DFT results

In5Al3P8 (space group R3m) by PBEsol (remark: without LO-TO splitting) => highest Γ-point phonon frequency 452 1/cm
tetragonal ScRuCo₂C (space group P4/mmm, no. 123), (001)-plane biaxial strain: -1% by r2SCAN => a-axis lattice constant 3.799 Å, c lattice constant 4.041 Å, volumetric mass density 7.858 g/cm³, mean nearest-neighbor separation 2.081 Å, minimum distance from Ru to its nearest neighbors 2.020 Å, longest Ru–X distance (X = first-shell neighbor) 2.020 Å
tetragonal LiAg₂SbS₄ (space group I4̄, no. 82), [110] axis strained uniaxially by -1% by PET-OMat-S (machine-learned potential) (remark: without LO-TO splitting) => highest Γ-point phonon frequency 343 1/cm
BAlPSb (space group R3m) by PBEsol => formation enthalpy -0.07 eV atom⁻¹
tetragonal PdNi₂Al (space group P4/mmm, no. 123), under 7.5 GPa by HSE12 (remark: doubtful: the cell isn't fully relaxed) => total magnetic moment per atom 0.23 μ_B/atom
trigonal LiTlZrF₆ (space group P312, no. 149), (0001)-plane biaxial strain: -1.5% by MACE-MPA-0 (machine-learned potential) => energy difference ΔE with respect to the unstrained lattice 1.389 meV atom⁻¹, average in-plane normal stress (+ tensile, − compressive) -0.829 GPa
trigonal Sc₂InGaO₆ (space group P3̄m1, no. 164), under 1.5 GPa by HSE06 => mean atomic volume 12.0 A^3/atom
tetragonal BaSrNi₂Si₂ (space group P4mm, no. 99) by HSE06 => formation enthalpy -0.48 eV atom⁻¹
monoclinic Cs₄Cu₄Te₃Se (space group Cm, no. 8), [100] axis strained uniaxially by -4.5% by r2SCAN => a-axis lattice constant 11.12 Å, lattice parameter b 10.71 Å, c lattice constant 8.593 Å, volumetric mass density 4.282 g/cm³, mean nearest-neighbor separation 2.838 Å, minimum distance from Se to its nearest neighbors 2.270 Å
In2Ge2Ga2Te5Se (space group Amm2) by r2SCAN => formation enthalpy -0.20 eV atom⁻¹
tetragonal Mo₂IrRh (space group P4/mmm, no. 123) by r2SCAN-L => mean atomic volume 14.9 A^3/atom
orthorhombic Sc₂InYN₄ (space group Cmmm, no. 65) by PBEsol => mean atomic volume 12.3 A^3/atom
orthorhombic Al₆PAs₄Sb (space group Pmm2, no. 25) by PBEsol => CBM effective mass 0.33 m₀
Cs5AuO2S (space group P4/mmm) by r2SCAN (remark: without LO-TO splitting) => highest Γ-point phonon frequency 583 1/cm
hexagonal cadmium selenide by PBEsol on HSE06 bands with spin–orbit coupling => orientation-averaged electron mobility at 300 K 705.1 cm²/Vs, μe in the basal plane at 300 K 697.1 cm²/Vs, c-axis electron mobility at 300 K 721.0 cm²/Vs, isotropically averaged hole mobility (T = 300 K) 38.10 cm²/Vs, basal-plane hole mobility at 300 K 40.38 cm²/Vs, c-axis hole mobility at 300 K 33.56 cm²/Vs [measured: electron mobility 660 cm²/(V s) (wurtzite), electron mobility 650 cm²/(V s) (hexagonal (α)), electron mobility 650 cm²/(V s) (295 K), hole mobility 40 cm²/(V s) (300 K, Hall mobility, Hall effect), hole mobility 75 cm²/(V s) (single crystal, 298 K, drift mobility, semi-insulating, vapour-grown, transient EBC time-of-flight), hole mobility 50 cm²/(V s) (300 K)]
orthorhombic La₃CuGe₃ (space group Imm2, no. 44), (001)-plane biaxial strain: -2% by BLYP => N(E) within ~0.2 eV of EF 0.778 states/eV per atom
rhombohedral BaPdInAl (space group R3m, no. 160) by HSEsol+SOC => N(E) within ~0.2 eV of EF 0.709 states/eV per atom, Fermi-surface average of vF 4.436 10⁵ m/s
tetragonal Ba₂CuTeO₆ (space group I4/mmm, no. 139) by r2SCAN => lowest zone-center optical phonon frequency (negative if imaginary) 38.95 1/cm
orthorhombic ZnHg₃Te₄ (space group Amm2, no. 38) by Stillinger-Weber (force field) => mean atomic volume 32.3 A^3/atom
tetragonal Rb₂Cd₂H₄ClF (space group I4/mmm, no. 139) by PET-MAD-S 1.6 (machine-learned potential) (remark: without LO-TO splitting) => highest Γ-point phonon frequency 1066 1/cm
cubic Sc₂CdGa (space group Fm3̄m, no. 225), lattice parameters set to Sc₂ZnGa values by MS2 => calculated energy gap 0.00 eV
tetragonal TaRhPt₂ (space group P4/mmm, no. 123) by r2SCAN (remark: without LO-TO splitting) => highest Γ-point phonon frequency 197 1/cm
hexagonal TiPtSi (space group P6̄2m, no. 189) by PET-OMat-S (machine-learned potential) (remark: without LO-TO splitting) => highest Γ-point phonon frequency 398 1/cm
tetragonal La₂Pd₂O₅ (space group P4₂/m, no. 84), applied [001]–[110] shear of +3% by r2SCAN => static relative permittivity 17.6
V3Mo2 (space group R-3m), -2.25% uniaxial strain along [0001] by r2SCAN => average strain perpendicular to the loading direction 0.940 %
trigonal Sc₃As₂Bi (space group P3̄m1, no. 164) by MACE-MPA-0 (machine-learned potential) => mean atomic volume 22.6 A^3/atom
rhombohedral Cr₃Co₄Zn (space group R3̄m, no. 166) by BEEF-vdW => total magnetic moment per atom 1.01 μ_B/atom
CsK3Au2Bi2 (space group Pm) by PBEsol => formation enthalpy -0.39 eV atom⁻¹
monoclinic ScSbSe₃ (space group P2₁/m, no. 11), [100] axis strained uniaxially by +1% by TASK => calculated direct band gap 1.434 eV
tetragonal BaMgSb (space group I4/mmm, no. 139) by PBEsol+D3 => N(E) within ~0.2 eV of EF 0.214 states/eV per atom
trigonal MgYCuP₂ (space group P3m1, no. 156) by HSEsol => calculated energy gap 0.72 eV
triclinic KBiIn₂I₅Cl (space group P1, no. 1) by r2SCAN+SOC (remark: doubtful: it includes the strain energy of another functional's geometry) => formation enthalpy -0.90 eV atom⁻¹